First-principles data

MoPt3Cu2 (P4/mmm) by r2SCAN-L => density of electronic states g(E) within roughly 0.2 eV on either side of the Fermi level 0.616 states/eV per atom
HgInPdPt (Pmmm), at 4 GPa by SCAN+rVV10 => density of electronic states g(E) within roughly 0.2 eV on either side of the Fermi level 0.404 states/eV per atom, average Fermi velocity 7.204 10⁵ m/s
Mn2Fe3Pd2 (I4mm) by GGA-PBEsol (remark: doubtful) => density of electronic states g(E) within roughly 0.2 eV on either side of the Fermi level 1.049 states/eV per atom, spin polarisation in the vicinity of the Fermi level 35.42 %
IrTaTi₂ (P4₂/mmc) by BEEF-vdW => density of electronic states g(E) within roughly 0.2 eV on either side of the Fermi level 1.090 states/eV per atom, ΔE (vs. Ama2 phase) 3.40 meV/atom
MnIn2AlO6 (R3) by r2SCAN-L => density of electronic states g(E) within roughly 0.2 eV on either side of the Fermi level 0.399 states/eV per atom, spin polarisation in the vicinity of the Fermi level 100 %, maximum atom-resolved spin moment 3.689 μ_B
Ag₆CaSn₂ (P4/mmm) by WC => density of electronic states g(E) within roughly 0.2 eV on either side of the Fermi level 0.246 states/eV per atom
Ga₂TaZn (P4/mmm), on the lattice of TaZnAl2 by MS2 => density of electronic states g(E) within roughly 0.2 eV on either side of the Fermi level 0.491 states/eV per atom
Zr4TiMg5 (P4/mmm), -1% biaxial strain in the (001) plane by HSE12 => density of electronic states g(E) within roughly 0.2 eV on either side of the Fermi level 0.323 states/eV per atom
Ag₆AlZr (P4/mmm) by MGGAC => density of electronic states g(E) within roughly 0.2 eV on either side of the Fermi level 0.315 states/eV per atom
Mn₃Zr₅ (P4/mmm) by LDA => density of electronic states g(E) within roughly 0.2 eV on either side of the Fermi level 1.170 states/eV per atom
CdGa₃ (Cmmm) by HSE => density of electronic states g(E) within roughly 0.2 eV on either side of the Fermi level 0.270 states/eV per atom
ThSi2-type yttrium disilicide by HISS => density of electronic states g(E) within roughly 0.2 eV on either side of the Fermi level 0.308 states/eV per atom
Ga₂In₂NSb₃ (R3̄m) by HSE12s (remark: doubtful) => density of electronic states g(E) within roughly 0.2 eV on either side of the Fermi level 0.401 states/eV per atom
MgY2Cu2 (P4/mbm) by HSE03 => density of electronic states g(E) within roughly 0.2 eV on either side of the Fermi level 0.963 states/eV per atom
Al₄Ge₂La₂Ni (I4/mmm), +1.2% biaxial strain in the (100) plane by GGA-PBEsol => density of electronic states g(E) within roughly 0.2 eV on either side of the Fermi level 0.506 states/eV per atom, strain energy 2.925 meV/atom, ⟨σ_∥⟩ (tension positive) 1.983 GPa
Hf₅Rh₄Ti (P4/mmm) by rSCAN => density of electronic states g(E) within roughly 0.2 eV on either side of the Fermi level 0.768 states/eV per atom
B2 MoW by HSE12s => density of electronic states g(E) within roughly 0.2 eV on either side of the Fermi level 0.417 states/eV per atom, average Fermi velocity 6.573 10⁵ m/s
CsCl-type CuZr, +4.5% uniaxial strain along [111] by AM05 => density of electronic states g(E) within roughly 0.2 eV on either side of the Fermi level 1.394 states/eV per atom, average Fermi velocity 2.946 10⁵ m/s
MgMnSTe (P4/mmm) by vdW-DF-cx (remark: not the ground state) => density of electronic states g(E) within roughly 0.2 eV on either side of the Fermi level 0.303 states/eV per atom, average Fermi velocity 4.112 10⁵ m/s, spin polarisation in the vicinity of the Fermi level -33.83 %, maximum atom-resolved spin moment 4.144 μ_B
In₅N₂Sb₃ (Imm2), -1.6% uniaxial strain along [010] by r²SCAN => density of electronic states g(E) within roughly 0.2 eV on either side of the Fermi level 0.218 states/eV per atom, strain energy 1.514 meV/atom, applied uniaxial stress (σ > 0 for tension) -0.919 GPa
dicobalt boride (I4/mcm) by r²SCAN => density of electronic states g(E) within roughly 0.2 eV on either side of the Fermi level 0.483 states/eV per atom, spin polarisation in the vicinity of the Fermi level -52.57 %, maximum atom-resolved spin moment 1.398 μ_B [experiment: ordered moment 0.764 μB (for Co, saturation magnetization)]
AgAsCa (P6̄m2) by LDA => density of electronic states g(E) within roughly 0.2 eV on either side of the Fermi level 0.277 states/eV per atom, average Fermi velocity 4.248 10⁵ m/s, VRH shear modulus G 29.46 GPa, Young's modulus E in the Hill approximation 76.97 GPa, second-order elastic constant C11 149.5 GPa, second-order elastic constant C12 86.88 GPa
HfLu₃N₄Sc (Cm) by r²SCAN => density of electronic states g(E) within roughly 0.2 eV on either side of the Fermi level 0.309 states/eV per atom
Nb₂NiV (Ama2), +0.8% uniaxial strain along [010] by GGA-PBEsol => density of electronic states g(E) within roughly 0.2 eV on either side of the Fermi level 1.349 states/eV per atom, strain energy 0.645 meV/atom, applied uniaxial stress (σ > 0 for tension) 1.639 GPa